compound  symmetry  case  theory  remark  result  measured
PdSn  Pnma  +1% biaxial strain in the (010) plane, other dimensions held  PBEsol  -  mean distance to the nearest neighbour 2.670 Å; shortest distance from Sn to its first shell of neighbours 2.670 Å; longest distance from Sn to its first shell of neighbours 2.818 Å  -
tetragonal Cr-Fe-Ga compound CrFeGa₂  No. 123  under uniaxial strain of +2.4% in the [110] direction  optB86b-vdW  -  theoretical band gap 0.00 eV  -
tetragonal La₃TiAl₂O₉ (lanthanum titanium aluminum oxide)  No. 123  -  LAK  doubtful: it includes the strain energy of another functional's geometry  formation energy -3.59 eV per atom  -
rhombohedral ZnSiN₂ (zinc silicon nitride)  No. 160  -  PET-OMAD-S (machine-learned potential)  without LO-TO splitting  highest zone-center phonon 1005 cm⁻¹  -
monoclinic Hf₃Ti₅N₈ (hafnium titanium nitride)  No. 10  (001)-plane biaxial strain: +1%  PBEsol  -  volume 10.2 Å³ per atom  -
orthorhombic Fe-Co-Mn compound Fe₃Co₂Mn  No. 65  -  PBE  -  magnetic moment 2.17 μB per atom  -
rock-salt stannous telluride  No. 225  -  SevenNet-l3i5 (machine-learned potential)  -  bulk modulus 39 GPa  bulk modulus = 43.3 GPa (cubic, single crystal, 250 K, from single-crystal elastic constants)
monoclinic MgSn₃O₄ (magnesium tin oxide)  No. 8  -  PBE+D3(BJ)  -  lowest optical phonon at the zone centre (negative if imaginary) 30.05 cm⁻¹  -
monoclinic In₂Y₃Al₃N₈ (indium yttrium aluminum nitride)  No. 8  -  PBEsol  doubtful  hole mass (harmonic mean over directions) 1.569 m_e  -
bcc molybdenum  -  -  PBEsol  -  density of states within about 0.2 eV of the Fermi level 0.621 states/eV per atom; mean Fermi velocity 8.054 10⁵ m/s; shear modulus (Hill average) 129.3 GPa; Young's modulus (Hill average) 336.4 GPa; elastic constant C11 501.0 GPa; elastic constant C12 172.7 GPa  shear modulus = 122 GPa (bcc), Young's modulus = 320 GPa (bcc), C11 = 440.8 GPa (single crystal, 298 K, adiabatic), C12 = 176 GPa (bcc, single crystal, 298 K)
monoclinic Cu₂InScO₄ (copper indium scandium oxide)  No. 10  -  PBE  -  formation energy -1.71 eV per atom  -
tetragonal YNbO₄ (yttrium orthoniobate)  No. 119  (100)-plane biaxial strain: -1.2%  PBEsol  -  theoretical band gap 1.92 eV  unstrained YNbO4 (monoclinic fergusonite, C2/c): band gap = 4.55 eV (powder, UV-vis diffuse reflectance)
trigonal ZnCd₃Se₂Te₂  No. 156  -  SevenNet-0 (machine-learned potential)  -  bulk modulus 40 GPa  -
hexagonal Ag₃Sb (silver antimonide)  No. 187  -  PBEsol  -  density of states within about 0.2 eV of the Fermi level 0.342 states/eV per atom; mean Fermi velocity 9.815 10⁵ m/s; energy relative to the Pmmn structure 122.7 meV/atom  -
rhombohedral HfZr₂WF₁₂ (hafnium zirconium tungsten fluoride)  No. 166  -  PET-OMat-S (machine-learned potential)  doubtful: it relaxed to a cell whose proportions differ from the given one's by over 8%  lowest optical phonon at the zone centre (negative if imaginary) 37.25 cm⁻¹  -
Rb2CdSeSO6  R-3m  R-3m order with 100% unlike pairs  PBEsol  -  volume 16.4 Å³ per atom  -
hexagonal Ba₃WV₂O₉ (barium tungsten vanadium oxide)  No. 194  -  PBE+U  -  largest spin moment on one atom 1.840 μB  -
monoclinic AlInGa₄N₆ (aluminum indium gallium nitride)  No. 8  +2.25% shear deformation between [100] and [010]  PBE  -  mean distance to the nearest neighbour 1.953 Å; shortest distance from Al to its first shell of neighbours 1.900 Å; longest distance from Al to its first shell of neighbours 1.937 Å  -
K2PtCl4  P4/mmm  -  r2SCAN  -  density 3.376 g/cm³; mean distance to the nearest neighbour 2.578 Å; lattice constant a 7.033 Å; lattice constant c 4.128 Å; mean distance from the Pt site to its 4 nearest neighbours 2.315 Å  density = 3.38 g/cm³, a = 7.004 Å (tetragonal)
BiInSe₂Te  -  isolated sheet  HSE06@PBE  -  theoretical smallest direct gap 1.725 eV  -
PbCd4Se5  C2/m  -  SevenNet-l3i5 (machine-learned potential)  -  shear modulus (Hill average) 24.52 GPa; Young's modulus (Hill average) 64.82 GPa; Poisson's ratio (Hill average) 0.322; longitudinal speed of sound in a polycrystal 3.646 km/s; transverse speed of sound in a polycrystal 1.869 km/s; elastic Debye temperature 213.5 K  -
orthorhombic Pb₂TeS  No. 46  same cell size and shape as Hg₂TeS  PBEsol  -  theoretical band gap 0.00 eV  -
hexagonal Li₉Si₄ (lithium silicide)  No. 194  -  MACE-MPA-0 (machine-learned potential)  -  elastic constant C44 20.29 GPa  -
hexagonal GaS (gallium monosulfide)  No. 187  (0001)-plane biaxial strain: -1.5%  LDA  -  volume 20.3 Å³ per atom  unstrained GaS (P63/mmc): volume = 21.57 Å³/atom (diffraction)
orthorhombic LuErCo₂C₄ (lutetium erbium cobalt carbide)  No. 26  -  PBE  -  formation energy 0.01 eV per atom  -
tetragonal PbSnO₃ (lead metastannate)  No. 99  -  GLLB-SC  -  hole mass (harmonic mean over directions) 1.100 m_e  -
rock-salt AlP  Fm-3m  -  PBEsol  -  longitudinal speed of sound in a polycrystal 7.569 km/s; transverse speed of sound in a polycrystal 3.986 km/s; elastic Debye temperature 527.0 K  AlP (F-43m): Debye temperature = 687 K (300 K)
SiO2  P6222  -  rSCAN  doubtful  hole mass (harmonic mean over directions) 2.774 m_e  -
cubic perovskite barium ruthenium trioxide  -  +2.25% shear deformation between [110] and [001]  MACE-MPA-0 (machine-learned potential)  -  energy relative to the unstrained cell 1.574 meV/atom; shear stress 1.677 GPa  -
tetragonal Ti-Mo-Co-Au compound TiMoCoAu  No. 99  (001)-plane biaxial strain: -1.6%  PBE  -  density of states within about 0.2 eV of the Fermi level 0.968 states/eV per atom; mean Fermi velocity 2.735 10⁵ m/s; energy relative to the unstrained cell 6.091 meV/atom; mean in-plane stress, positive in tension -3.765 GPa  -
rhombohedral Sb₂Te₃ (diantimony tritelluride)  No. 166  (0001)-plane biaxial strain: +2%  PET-OMat-S+D3(BJ) (machine-learned potential)  -  lowest optical phonon at the zone centre (negative if imaginary) 51.99 cm⁻¹  -
trigonal MgCd₂ZnS₄ (magnesium cadmium zinc sulfide)  No. 156  -  SevenNet-l3i5 (machine-learned potential)  -  formation energy -0.86 eV per atom  -